Simulation summary

formula & symmetry & case & method & remark & result & measured \\
\hline
K2Cd2OSe2 & C2/m & (010)-plane biaxial strain: +3% & SevenNet-0 (machine-learned potential) & - & lowest Γ-point phonon frequency excluding acoustic modes (imaginary reported as negative) 56.96 1/cm & - \\
LaFeGe & I4_1md & - & PBEsol & not the ground state & bulk modulus B0 83 GPa & - \\
MgIn2S4 & I-42m & - & r2SCAN & - & low-frequency dielectric constant 8.2 & - \\
Sc2InN3 & Immm & +3% uniaxial strain along [100] & LDA & - & calculated lowest direct bandgap 1.510 eV & - \\
Föppl-structure LiO & - & - & PET-OMAD-S+D3(BJ) (machine-learned potential) & - & cell volume per atom 7.6 Å3/atom & volume 8.37 Å³/atom (diffraction) \\
ZnSiN2 & P3m1 & - & PBEsol on HSE06 bands+SOC & - & electron mobility (directional average, 300 K) 504.1 cm²/Vs; basal-plane electron mobility at 300 K 543.2 cm²/Vs; c-axis electron mobility μn (300 K) 425.9 cm²/Vs; electron mobility μe in the loading direction at T = 300 K 543.2 cm²/Vs; μn (⊥ stress, avg., 300 K) 484.6 cm²/Vs; one-third of the trace of the hole mobility tensor at 300 K 30.82 cm²/Vs & - \\
CaPdGa2Sn & I4mm & in the unit cell of CaPdGa2Ge & HSE06 & without LO-TO splitting & highest-frequency Γ mode without LO–TO splitting 228 1/cm & - \\
CsCoSe2 & C2/m & - & PBEsol+DMFT & - & maximum long-time d-shell magnetic moment in the paramagnetic phase 0.000 μB; largest equal-time local magnetic moment of any d shell 1.323 μB & - \\
In2Ga3P2As3 & Imm2 & (001)-plane biaxial strain: -2% & HSE06 & - & lowest Γ-point phonon frequency excluding acoustic modes (imaginary reported as negative) 51.60 1/cm & - \\
Ti2Ir & I4/mcm & - & r2SCAN+SOC & - & calculated electronic band gap 0.00 eV & - \\
Nb6TaZn & I4/mmm & - & PET-OMat-S (machine-learned potential) & - & c44 9.40 GPa; νH 0.446; isotropic aggregate VP 4.368 km s⁻¹; shear sound speed (polycrystalline) 1.367 km s⁻¹; Debye characteristic temperature from elastic data 177.1 K & - \\
SrLa2Cu & P4mm & in the unit cell of SrLa2Ag & r2SCAN & - & electronic DOS in a window of about ±0.2 eV centered on the Fermi energy 1.207 states/eV per atom; average electron speed at the Fermi level 2.525 10⁵ m/s; ħω_p (directional average) 2.945 eV; ab-plane unscreened plasma frequency 3.189 eV; unscreened plasma frequency along c 2.384 eV; ⟨ρλ⟩ (orientational average) 19.78 10⁻¹⁶ Ω m² & - \\
Li2In & I4/mmm & - & r2SCAN & - & ρ_calc 3.884 g cm⁻³; mean nearest-neighbour distance 2.856 Å; unit cell dimension a 3.359 Å; unit-cell edge length c 9.754 Å; ⟨d⟩ from the Li site to its 12 NNs 3.017 Å & - \\
NbNiSi2 & P4/nmm & - & LDA (VWN) & - & net spin moment 0.00 Bohr magnetons per atom & - \\
Y2ScInN4 & Cmmm & uniaxial strain ε = -1% along [010] & rVV10 & - & cell volume per atom 13.8 Å3/atom & - \\
BaScSiF & P4/nmm & ε_biax = +1.5% in the (100) plane, all other strains zero & WC & - & calculated electronic band gap 0.54 eV & - \\
InSbGeS4 & R3m & - & rVV10 & - & orientationally averaged effective hole mass (harmonic average) 0.710 m0 & - \\
InAlBi2 & R3m & in the unit cell of InAlSb2 & HSE06 & - & calculated electronic band gap 0.00 eV & - \\
BeZnSe2 & P-4m2 & uniaxial strain ε = -2% along [001] & r2SCAN & - & unit cell dimension a 3.841 Å; unit-cell edge length c 5.357 Å; ρ_calc 4.883 g cm⁻³; mean nearest-neighbour distance 2.305 Å; minimum first-shell coordination distance d_min of Zn 2.421 Å; longest center-to-vertex distance in the Zn coordination polyhedron 2.421 Å & - \\
HfPt2Ga & P63/mmc & +1.5% biaxial strain in the (11-20) plane & r2SCAN & - & out-of-plane strain normal to (11-20) -1.450 % & - \\
CuPN2 & I-42d & - & r2SCAN50 & - & calculated electronic band gap 6.57 eV & - \\
SrZn2O3 & Immm & - & rigid-ion Morse (force field) & - & G_Hill 59.79 GPa; E_VRH 154.6 GPa; νH 0.293; isotropic aggregate VP 5.786 km s⁻¹; shear sound speed (polycrystalline) 3.129 km s⁻¹; Debye characteristic temperature from elastic data 453.2 K & - \\
CV2 & P-3m1 & - & PBEsol+DMFT & - & maximum long-time d-shell magnetic moment in the paramagnetic phase 0.093 μB; largest equal-time local magnetic moment of any d shell 1.770 μB; mass enhancement m*/m 1.207 & - \\
CsKO2Cl & Cm & - & r2SCAN & - & unit cell dimension a 7.455 Å; lattice parameter b 4.780 Å; unit-cell edge length c 7.951 Å; ρ_calc 2.925 g cm⁻³; mean nearest-neighbour distance 2.337 Å; K–neighbour distance averaged over the 7 closest atoms 2.967 Å & - \\